formula & symmetry & case & method & calculated band gap [eV] & experiment \\
\hline
tetragonal SrAl4 & I4/mmm, No. 139 & (100) face, d_slab = 13.2 Å & DFT (LDA) & 0.00 & - \\
monoclinic ordered Sn0.5Ge0.5 & P2_1/m, No. 11 & (010) face, 4.4 Å film with H-terminated surfaces & DFT (LDA) & 1.44 & - \\
rock-salt CaS & Fm-3m & - & DFT-PBEsol & 2.16 & band gap = 4.4 eV \\
B1 zinc oxide & - & - & HSE03 & 2.45 & ZnO (P63mc): band gap = 3.4 eV \\
hexagonal Zr5AuSn3 & P6_3/mcm, No. 193 & - & DFT-PBEsol & 0.00 & - \\
cubic zinc telluride & - & (110) face, d_slab = 10.9 Å & HSE06@PBE & 2.40 & bulk ZnTe (zincblende, F-43m): band gap = 2.3 eV \\
orthorhombic HfSiO4 (hafnium silicate) & Cmmm, No. 65 & - & HSE06@PBE & 3.72 & HfSiO4 (amorphous): band gap = 6.0 eV \\
rhombohedral ordered ZnS0.5Se0.5 & R3m, No. 160 & (11-20) face, d_slab = 3.9 Å & GLLB-SC & 4.62 & - \\
hexagonal ZrSiC2 & P6_3mc, No. 186 & - & optB88-vdW & 0.87 & - \\
C & Fd-3m & (110) surface, 15.1 Å film, hydrogen-capped & SCC-DFTB+LJ (tight binding) & 7.01 & bulk C (diamond, Fd-3m): band gap = 5.5 eV (298 K) \\
tetragonal KLaHf2O6 & I-42m, No. 121 & (100) face, d_slab = 11.4 Å & DFT-PBEsol & 3.79 & - \\
MgTe (magnesium telluride) & - & (110) film, ca. 12 Å thick & PW91 & 0.53 & - \\
monoclinic TiVGe2Si2 & C2, No. 5 & - & DFT (LDA) & 0.00 & - \\
orthorhombic In2AlAsSb2 & Imm2, No. 44 & (010) face, d_slab = 19.8 Å & HSE06@PBE & 0.83 & - \\
alpha-ThSi2-type strontium disilicide & - & (110) face, d_slab = 6.3 Å & DFT-PBE & 0.00 & bulk SrSi2 (SrSi2 type, P4332): band gap = 0.04 eV (thermal gap from carrier density at 180-300 K, Hall carrier density) \\
Rb2KScH6 & Fm-3m & - & revTPSS & 3.48 & - \\
β-Si3N4 & P63/m & (0001) surface, 5.8 Å film & DFT-HSE06 & 3.66 & bulk Si3N4 (amorphous): band gap = 5.0 eV (approximate value) \\
CoFe & - & (010) film, about 10 Å thick ({110} on the underlying cubic axes), with Ru for the outermost Fe & DFT-PBEsol & 0.00 & - \\
2H-silicon carbide & - & (11-20) face, 7.7 Å film with H-terminated surfaces & HSE06@PBE & 4.05 & bulk SiC (2H, P63mc): band gap = 3.2 eV \\
monoclinic VCrP2Se8 & C2, No. 5 & sheet, 2-layer slab & rVV10 & 0.00 & - \\
ordered Cd0.5Zn0.5Te & - & (11-20) film, around 9 Å thick, {110} surface in the parent cubic setting, substitutional S on the outermost Te sites & HSE06@PBE & 2.15 & - \\
orthorhombic ordered Sn0.75Ge0.25O2 & Immm, No. 71 & - & rSCAN & 1.61 & - \\
IrBr3 & C2/m & - & DFT (LDA) & 1.24 & - \\
trigonal AgCuCl2 & P3m1, No. 156 & (11-20) face, d_slab = 5.9 Å & DFT-HSE06 & 3.14 & - \\